Calculated properties

GW (G0W0 from r²SCAN) gives β-cristobalite-type germanium dioxide in I-42d (under biaxial strain of +3% in the (001) plane) a theoretical smallest direct gap of 7.110 eV. Measurements on unstrained GeO2 (rutile, P42/mnm) find a band gap of 4.68 eV (10 K, optical absorption).

DFT (r2SCAN) predicts that In2AlN3 in P3m1 (10 GPa) has a theoretical smallest direct gap of 0.836 eV.

DFT (LDA) predicts that InAlN2 in Pmn21 (+1.6% uniaxial strain along [010], other dimensions held) has a theoretical smallest direct gap of 1.085 eV. Measurements on Al0.5In0.5N (alloy, wurtzite, P63mc) find an optical gap of 2.56 eV (film, sputtered on sapphire, degenerate n-type 10^20-10^21 cm-3, Burstein-Moss shifted).

HSEsol gives zirconium disulfide (ZrS2) in R-3m a theoretical smallest direct gap of 2.409 eV.